compound & space group & system & functional & remark & result & observed \\
\hline
ordered Mg$_{0.4}$Hg$_{0.2}$Zn$_{0.4}$Te & R3m, #160 & R3m configuration, 12% heteroatomic pairs & vdW-DF-C09 & - & calculated band gap E$_g$ 0.6 eV & - \\
Mn$_2$SeO$_4$F$_2$ & C2/c, #15 & - & PBE+U & - & V/N 12 Å³/atom & - \\
Ti2GaAl & Cmmm & +1.5% biaxial strain in the (100) plane & GGA-PBEsol & - & longest Ga bond length in the first coordination shell 2.841 Å; ε$_⊥$ (normal to the (100) plane) -1.050 % & - \\
IrSi & P2$_1$3, #198 & - & PET-OMat-S (machine-learned potential) & - & formation energy -0.6 eV per atom & IrSi (Pnma): formation enthalpy = -134 kJ/mol, or -0.694 eV/atom (298 K) \\
PbBi$_2$Te$_4$ & I$\bar{4}$m2, #119 & at p = 3 GPa & GGA-PBEsol & - & calculated band gap E$_g$ 0.0 eV & PbBi2Te4 (phase not stated) at ambient pressure: band gap = 0.2 eV (approximate) \\
Mn$_6$RuPtN$_2$ & P4/mmm, #123 & +1% (110) biaxial strain & GGA-PBE & doubtful & net spin moment 1.2 μ_B/atom & - \\
Nb2TiVO8 & Pmmm & +3% biaxial strain in the (001) plane & GGA-PBEsol & - & longest Ti bond length in the first coordination shell 2.047 Å; ε$_⊥$ (normal to the (001) plane) -1.386 % & - \\
LaAlO$_3$ & P3m1, #156 & - & MACE-MPA-0+D3(BJ) (machine-learned potential) & - & V/N 13 Å³/atom & LaAlO3 (Pm-3m): volume = 11.11 Å³/atom (diffraction) \\
Zr2TiO6 & P-3m1 & at 3 GPa & GGA-PBE & - & V/N 10 Å³/atom & - \\
GaTaCGe & P3m1, #156 & at the lattice parameters of GaVCGe & GGA-PBEsol & - & electronic DOS in a window of about ±0.2 eV centered on the Fermi energy 0.420 states/eV per atom & - \\
InScAl$_4$N$_6$ & P3m1, #156 & - & PET-MAD-S 1.6 (machine-learned potential) & - & wavenumber of the lowest-lying optical phonon at the Brillouin zone centre (negative if imaginary) 68.90 cm-1 & - \\
SrPbTi2O6 & Fm-3m & - & PW91 & - & wavenumber of the lowest-lying optical phonon at the Brillouin zone centre (negative if imaginary) -122.1 cm-1 & - \\
Ca$_4$HfN$_4$ & P$\bar{1}$, #2 & -1% (100) biaxial strain & PBE0@PBE & - & calculated E$_g$^dir 3.068 eV & - \\
cubic perovskite SrTaO$_3$ & - & - & optB88-vdW & - & bulk modulus K 190 GPa & - \\
YCo$_9$Si$_2$ & I4$_1$/amd, #141 & - & GGA-PBE & - & V/N 12 Å³/atom & - \\
defect chalcopyrite ZnGa$_2$S$_4$ & I$\bar{4}$, #82 & +2% (001) biaxial strain & AM05 & - & V/N 21 Å³/atom & - \\
Cu3AsSe4 & I-42m & at 1.5 GPa & LDA & - & electronic DOS in a window of about ±0.2 eV centered on the Fermi energy 0.289 states/eV per atom & - \\
VAlCSi & R3m, #160 & - & PET-OMat-S (machine-learned potential) & - & wavenumber of the lowest-lying optical phonon at the Brillouin zone centre (negative if imaginary) 173.4 cm-1 & - \\
Ge2Si & P3m1 & -1% uniaxial strain along [11-20] & Tersoff (force field) & - & V/N 22 Å³/atom & - \\
AuSb2GaSe5 & P3m1 & - & PBE+D3(BJ) & - & calculated band gap E$_g$ 0.0 eV & - \\
Al2AsSb & P3m1 & - & SevenNet-l3i5 (machine-learned potential) & - & bulk modulus K 54 GPa & - \\
Ni2ZnGe & Fm-3m & at 6 GPa & r²SCAN & - & V/N 11 Å³/atom & - \\
Cd$_6$S$_5$Se & P3m1, #156 & +1.6% (10$\bar{1}$0) biaxial strain & Stillinger-Weber (force field) & - & V/N 26 Å³/atom & - \\
L12 LuAl3 & Pm-3m & on the lattice of LuGa3 & rev-vdW-DF2 & - & bulk modulus K 77 GPa & - \\